Computed values

crystal	symmetry	system	method	result	experiment
Cd2CoWO6	P21/c	-	r2SCAN+U	mass per unit volume 8.15 g/cm^3; energy above the lowest-energy combination of other phases 26 meV/atom	-
LiTlO2	Pna21	-	PBE	total magnetic moment per atom 0.00 μB/atom	-
cubic KB2F7	#205	-	r2SCAN	atomic volume 13.1 A^3/atom	-
monoclinic aluminum tribromide	#14	-	r2SCAN	theoretical direct band gap 4.73 eV	-
orthorhombic potassium metaphosphate	#19	-	r2SCAN	atomic volume 16.0 A^3/atom	KPO3 (Pnma): volume 17.11 Å³/atom (diffraction)
orthorhombic Ba2(BO3)(NO3)	#25	-	r2SCAN	total magnetic moment per atom 0.00 μB/atom	-
monoclinic W9O25Cl4	#7	-	r2SCAN	atomic volume 15.7 A^3/atom	-
Be10B3C2	I4/mmm	-	r2SCAN	shear modulus G 154.9 GPa; Young's modulus of elasticity 355 GPa	-
NaCuV2O6	Immm	-	r2SCAN	formation energy -2.14 eV/atom	-
monoclinic V5F12	#12	-	r2SCAN+U	atomic volume 12.7 A^3/atom	-
hexagonal MgAuGa	#189	no spin	r2SCAN	atomic volume 17.7 A^3/atom	MgAuGa (P-62m): volume 17.62 Å³/atom (296 K, diffraction)
cubic Rb(ClO4)He	#216	-	r2SCAN	electronic dielectric permittivity εel (r2SCAN meta-GGA) 2.09	-
orthorhombic lutetia	#51	-	PBE	mass per unit volume 9.22 g/cm^3; energy above the lowest-energy combination of other phases 105 meV/atom; cohesive energy 6.96 eV/atom	Lu2O3 (cubic, Ia-3): density 9.41 g/cm³ (298 K)
orthorhombic thallium pertechnetate	-	-	r2SCAN	mass per unit volume 5.64 g/cm^3; energy above the lowest-energy combination of other phases 12 meV/atom; cohesive energy 4.74 eV/atom	-
monoclinic EuIn4	#12	-	r2SCAN	mass per unit volume 7.34 g/cm^3; energy above the lowest-energy combination of other phases -8 meV/atom; cohesive energy 2.76 eV/atom; density of states at the Fermi level 0.33 per eV per atom	-
beta-silylpotassium	-	-	r2SCAN	mass per unit volume 1.46 g/cm^3; cohesive energy 2.69 eV/atom	-
rhombohedral NaLu2AuO4	#166	-	r2SCAN	electronic dielectric permittivity εel (r2SCAN meta-GGA) 4.47	-
K2NaBi	P63/mmc	-	r2SCAN+rVV10	shear modulus G 9.9 GPa; Young's modulus of elasticity 24.3 GPa	-
monoclinic Zn(OCN)2	#12	-	rev-vdW-DF2	atomic volume 12.4 A^3/atom	-
Li3B2Cl9	P-1	-	r2SCAN	total magnetic moment per atom 0.00 μB/atom	-
orthorhombic Mn3Cd3As2Te3	#44	-	r2SCAN+rVV10	formation energy -0.41 eV/atom	-
hexagonal Pu(OH)3	#173	-	r2SCAN+rVV10	mass per unit volume 7.47 g/cm^3; energy above the lowest-energy combination of other phases 61 meV/atom; cohesive energy 4.70 eV/atom	-
tetragonal Ba2Ge2VO7Cl	#100	-	r2SCAN+U	B0 86 GPa	-
monoclinic Os2ReO6	#14	-	r2SCAN	centre of gravity of the occupied O p-orbital PDOS -5.96 eV	-